Simulation summary

With HSE12s, we obtain for a substitutional tantalum impurity at the vanadium site (Ta_V) in monoclinic Sr₂V₂O₇ [C2/m, No. 12] (substituted fraction x = 1/6) a theoretical widest gap near the Fermi level of 5.358 eV and a theoretical gap between filled and empty levels of 5.358 eV. In the lab, undoped Sr2V2O7 (P-1) shows a band gap of 2.97 eV (powder, UV-visible absorption edge). With HSE06, we obtain for Nb substituting for Sn in LiNbO3-type ZnSnO3 [R3c] (7.14% Nb) a theoretical widest gap near the Fermi level of 3.170 eV and a theoretical gap between filled and empty levels of 0.000 eV. Experiment gives undoped ZnSnO3 (R3c) a band gap of 3.4 eV. Calculations on a substitutional tin impurity at the germanium site (Sn_Ge) (site 5 of 5) in rhombohedral Ge₁₃Si [R3, No. 146] (substituted fraction x = 1/52) with HSE06 yield a theoretical widest gap near the Fermi level of 0.782 eV and a theoretical gap between filled and empty levels of 0.782 eV. Calculations on the neutral germanium vacancy (V_Ge) in tetragonal ordered Sn₀.₅Ge₂Si₀.₅N₄ [I4̄, No. 82] (28-atom supercell) with PBEsol (remark: doubtful) yield a theoretical widest gap near the Fermi level of 0.923 eV. With HSE06, we obtain for a substitutional germanium impurity at the arsenic site (Ge_As) (site 2 of 6) in trigonal InAl₂As₃ [P3m1, No. 156] (substituted fraction x = 1/24) a theoretical widest gap near the Fermi level of 1.506 eV and a theoretical gap between filled and empty levels of 0.000 eV. Calculations on a substitutional sulfur impurity at the oxygen site (S_O) in rhombohedral CaTiO₃ [R3̄, No. 148] (substituted fraction x = 1/24) with HSE06 yield a theoretical widest gap near the Fermi level of 4.402 eV and a theoretical gap between filled and empty levels of 4.402 eV. In experiments on undoped CaTiO3 (Pnma), the band gap is 3.6 eV (approximate). Calculations on a neutral Pb vacancy in MgPb2SnSe4 [P-1] (32-atom cell) with HLE16 (remark: doubtful) yield a theoretical widest gap near the Fermi level of 1.038 eV. Calculations on Ru substituting for Re in ReSTe [I-4m2] (1 in 8) with r2SCAN0 yield a theoretical widest gap near the Fermi level of 0.996 eV, a theoretical gap between filled and empty levels of 0.996 eV, a net spin moment of the cell of 1 μB and a largest spin moment on one atom of 0.438 μB. Calculations on tetragonal Rb₂NaScBr₆ [I4/m, No. 87] with HSE06 yield a theoretical widest gap near the Fermi level of 4.635 eV and a theoretical gap between filled and empty levels of 4.635 eV. Calculations on In4GaAl2As7 [R3m] with HSEsol yield a theoretical widest gap near the Fermi level of 0.616 eV and a theoretical gap between filled and empty levels of 0.616 eV. Calculations on the neutral sulfur vacancy (V_S) in tetragonal ordered Rb₂S₀.₅Se₀.₅ [P4/mmm, No. 123] (48-atom supercell) with optB88-vdW yield a theoretical widest gap near the Fermi level of 1.269 eV and a theoretical gap between filled and empty levels of 0.510 eV. With HSE06, we obtain for the neutral iodine vacancy (V_I) (next to 1 Cs, 3 In and 2 K) in monoclinic ordered Cs₀.₅K₀.₅InI₂ [P2/m, No. 10] (32-atom supercell) a theoretical widest gap near the Fermi level of 1.661 eV, a theoretical gap between filled and empty levels of 0.970 eV, a net spin moment of the cell of 1 μB and a largest spin moment on one atom of 0.160 μB. With BEEF-vdW, we obtain for a substitutional silicon impurity at the gallium site (Si_Ga) in triclinic In₂GaAl₃As₆ [P1, No. 1] (substituted fraction x = 1/4) a theoretical widest gap near the Fermi level of 0.652 eV and a theoretical gap between filled and empty levels of 0.000 eV. Calculations on a substitutional zirconium impurity at the copper site (Zr_Cu) in cubic CuBC₄N₄ [P4̄3m, No. 215] (substituted fraction x = 1/4) with r2SCAN+rVV10 yield a theoretical widest gap near the Fermi level of 1.698 eV. With HISS, we obtain for triclinic ordered Cd₀.₆₂₅Hg₀.₂₅Zn₀.₁₂₅S [P1, No. 1] a theoretical widest gap near the Fermi level of 2.201 eV and a theoretical gap between filled and empty levels of 2.201 eV. With GW (G0W0 from r2SCAN), we obtain for the neutral germanium vacancy (V_Ge) in orthorhombic Zr₃Ge₂SiN₈ [Imm2, No. 44] (28-atom supercell) (remark: doubtful: the cell, or its vacuum, may be too small for this result) a theoretical widest gap near the Fermi level of 2.156 eV and a theoretical gap between filled and empty levels of 2.156 eV. With DD-PBE0, we obtain for a substitutional vanadium impurity at the silicon site in low cristobalite (SiO₂) (substituted fraction x = 1/8) a theoretical widest gap near the Fermi level of 6.997 eV, a theoretical gap between filled and empty levels of 6.997 eV, a net spin moment of the cell of 1 μB and a largest spin moment on one atom of 0.816 μB. In the lab, undoped SiO2 (phase not stated) shows a band gap of 8.8 eV (approximate value). With HISS, we obtain for a substitutional titanium impurity at the tantalum site (Ti_Ta) in orthorhombic ordered K₀.₅Na₀.₅TaO₃ [Amm2, No. 38] (substituted fraction x = 1/6) (remark: doubtful: the run may have ended in a false, metastable or unconverged electronic or spin state) a theoretical widest gap near the Fermi level of 2.750 eV, a theoretical gap between filled and empty levels of 0.000 eV and a largest spin moment on one atom of 0.287 μB. With HSE06, we obtain for a substitutional tin impurity at the germanium site (Sn_Ge) (6-fold site) in rhombohedral BaGe₇P₁₂ [R3̄, No. 148] (substituted fraction x = 1/14) a theoretical widest gap near the Fermi level of 1.715 eV and a theoretical gap between filled and empty levels of 1.715 eV. Measurements on undoped BaGe7P12 (R-3) find a band gap of 1.6 eV (powder, diffuse reflectance). Calculations on Cd substituting for In (site 2 of 2) in NaScIn2Cl6 [R3] (1 in 8) with HSE06 yield a theoretical widest gap near the Fermi level of 1.663 eV, a theoretical gap between filled and empty levels of 1.419 eV, a net spin moment of the cell of 1 μB and a largest spin moment on one atom of 0.513 μB. Calculations on a neutral Ti interstitial in Hf3TiO8 [P-43m] (24-atom cell) with DD-RSH-CAM yield a theoretical widest gap near the Fermi level of 3.445 eV and a theoretical gap between filled and empty levels of 1.775 eV. Calculations on MgZn5SeTe5 [P1] with HSE06 yield a theoretical widest gap near the Fermi level of 2.147 eV and a theoretical gap between filled and empty levels of 2.147 eV. With DD-r2SCANH, we obtain for a neutral tellurium interstitial (Teᵢ) in rhombohedral Cd₄HgZnTe₆ [R3, No. 146] (24-atom supercell) a theoretical widest gap near the Fermi level of 1.107 eV and a theoretical gap between filled and empty levels of 1.107 eV. Calculations on a neutral Cd vacancy (next to 4 Te) in Cd5S2Te3 [Imm2] (30-atom cell) with HSE06 (remark: doubtful: the k-mesh, or the interpolation on it, may be too coarse) yield a theoretical widest gap near the Fermi level of 1.074 eV. Calculations on a neutral gallium interstitial (Gaᵢ) in orthorhombic ordered Ga₀.₅Al₀.₅Sb [C222, No. 21] (24-atom supercell) with PBEsol+D3(BJ) yield a theoretical widest gap near the Fermi level of 0.508 eV and a theoretical gap between filled and empty levels of 0.000 eV. With DD-r2SCANH, we obtain for rhombohedral CrGaB₂O₆ [R3̄, No. 148] a theoretical widest gap near the Fermi level of 6.013 eV, a theoretical gap between filled and empty levels of 6.013 eV and a largest spin moment on one atom of 2.914 μB. Calculations on a substitutional palladium impurity at the tantalum site (Pd_Ta) in double perovskite Sr₂AlTaO₆ (substituted fraction x = 1/4) with PBEsol (remark: doubtful: the moment doesn't fit the electron count, so bands are partly filled on this k-mesh) yield a theoretical widest gap near the Fermi level of 1.936 eV and a theoretical gap between filled and empty levels of 0.000 eV. With mBJ, we obtain for InGaAl4Sb6 [Pm] a theoretical widest gap near the Fermi level of 1.206 eV and a theoretical gap between filled and empty levels of 1.206 eV. With B1WC, we obtain for P substituting for N (site 2 of 6) in Y2Sc3InN6 [P3m1] (1 in 18) a theoretical widest gap near the Fermi level of 1.107 eV and a theoretical gap between filled and empty levels of 1.107 eV. With DD-r2SCANH, we obtain for a substitutional sulfur impurity at the oxygen site (S_O) (next to 3 Ca and 3 Mg) in trigonal Ca₂MgO₃ [P3̄m1, No. 164] (substituted fraction x = 1/12) a theoretical widest gap near the Fermi level of 6.640 eV and a theoretical gap between filled and empty levels of 6.640 eV. With LDA, we obtain for a neutral argon interstitial (Arᵢ) in rhombohedral CsAlC₂O₆ [R3̄, No. 148] (40-atom supercell) a theoretical widest gap near the Fermi level of 4.369 eV and a theoretical gap between filled and empty levels of 4.369 eV. Calculations on wurtzite InAs with HISS yield a theoretical widest gap near the Fermi level of 0.840 eV and a theoretical gap between filled and empty levels of 0.840 eV. Experiment gives InAs (wurtzite, P63mc) a band gap of 0.48 eV (nanostructure, 10 K, polarized photocurrent spectroscopy).